Simulation summary

When the (112̄6) face of FeSiP₃O₁₁ (No. 167) is calculated with r²SCAN+U (remark: may be polar), the surface energy σ is 1.40 J/m2.
We ran HSE06 hybrid DFT on ZnMoN₂ (No. 160) and found that its theoretical minimum direct band gap is 2.73 eV.
When Hf₃BC₂ (No. 63) is calculated with r2SCAN meta-GGA, the bulk modulus B is 224 GPa.
When Ni3BiN (P4/mmm) is calculated with r²SCAN+rVV10, the mean atomic volume is 14.3 Å³/atom.
When NiCoScF₇ (No. 20) is calculated with r²SCAN+U, the mean atomic volume is 12.1 Å³/atom.
We ran r2SCAN meta-GGA on zinc blende CdS (No. 216) and found that its mean atomic volume is 25.4 Å³/atom. Measurements on it find a volume of 24.81 Å³/atom (diffraction).
We ran r²SCAN+rVV10 on the (001) surface of Tl8In6Se11 (Cm) (remark: may be polar) and found that its surface energy σ is 0.42 J/m2.
We ran r2SCAN meta-GGA on MgGa₂TiO₆ (No. 2) and found that its heat of formation is -2.64 eV atom⁻¹.